BeGeN2 (Pna21) was studied in DD-RSH-CAM with spin-orbit coupling, where its calculated bandgap energy equals 5.67 eV. When BeGeN2 (Pmc21) is measured, the band gap is 4.9 eV (powder, diffuse reflectance).
diopside (CaMgSi2O6) was studied in r2SCAN+U, where its calculated bandgap energy equals 5.96 eV.
ZnSnSbP (Cc) was studied in G0W0 with spin-orbit coupling, where its calculated bandgap energy equals 0.83 eV.
Within HSE06 hybrid DFT, weberite-type Ca2Sb2O7 is found to have a calculated bandgap energy of 3.75 eV. Measurements on Ca2Sb2O7 (Imma) find a band gap of 4.5 eV (orthorhombic, powder, UV-vis diffuse reflectance).
Cu2InAlTe4 (I-4) was studied in DD-r2SCANH with spin-orbit coupling, where its calculated bandgap energy equals 1.35 eV.
Within r2SCANh, Mg28HgCd2ZnO32 (I4/mmm) is found to have a calculated bandgap energy of 3.78 eV.
Hg2Sb3 (P-31m) was studied in HSE06 hybrid DFT, where its calculated bandgap energy equals 0.00 eV.
Sr4CoIr3O12 (P-1) was studied in r2SCAN meta-GGA, where its calculated bandgap energy equals 0.00 eV.
Mo2O3 (R-3c) was studied in r2SCAN meta-GGA, where its calculated bandgap energy equals 0.00 eV.
Within DD-r2SCANH with spin-orbit coupling, CuCd2GaTe4 (I-4) is found to have a calculated bandgap energy of 1.08 eV.
Within HSE06 hybrid DFT, Ag2Ga2Te3S (C2) is found to have a calculated bandgap energy of 1.44 eV.
InSiTe3 (R-3) was studied in HSE06 hybrid DFT, where its calculated bandgap energy equals 1.33 eV.
Within HSE06 hybrid DFT, Cs8CuAu8I16Br7 (P1) is found to have a calculated bandgap energy of 0.56 eV.
Within HSE06 hybrid DFT, orthorhombic perovskite NdVO3 (remark: 4f levels left out) is found to have a calculated bandgap energy of 2.79 eV.
Na2SnSe3 (Cc) was studied in r2SCAN+rVV10, where its calculated bandgap energy equals 1.56 eV.
Within an optimally tuned hybrid with spin-orbit coupling, Li2TaNbO6 (R3) is found to have a calculated bandgap energy of 5.60 eV.
ilmenite NaSbO3 was studied in r2SCAN meta-GGA, where its calculated bandgap energy equals 3.61 eV. As measured, NaSbO3 (R-3) has a band gap of 3.6 eV (ilmenite).
Within G0W0 with spin-orbit coupling, defect chalcopyrite CdGa2Se4 is found to have a calculated bandgap energy of 2.63 eV. In experiments on it, the band gap is 2.43 eV (defect chalcopyrite, 298 K).
PdSi7O16 (C2) was studied in HSE06 hybrid DFT, where its calculated bandgap energy equals 1.74 eV.
ReAlGe (I4mm) was studied in HSE06 hybrid DFT, where its calculated bandgap energy equals 0.59 eV.
Within HSE06 hybrid DFT, In10Ge2O19 (Cmc21) is found to have a calculated bandgap energy of 2.41 eV.
Sc2MoO6 (P321) was studied in HSE06 hybrid DFT, where its calculated bandgap energy equals 3.66 eV.
Within HSE06 hybrid DFT, NbSiO4 (I41/amd) is found to have a calculated bandgap energy of 2.25 eV.
Within HSE06 hybrid DFT, TmBi2O4Br (P4/mmm) (remark: 4f levels left out) is found to have a calculated bandgap energy of 2.37 eV.